CaCrP2O7 (P-1): calculated and measured properties

Volume: calculated: r2SCAN+U 11.91 Å³/atom; hybrid DFT (HSE06) 12.42 Å³/atom | experiment: 11.85 Å³/atom (diffraction)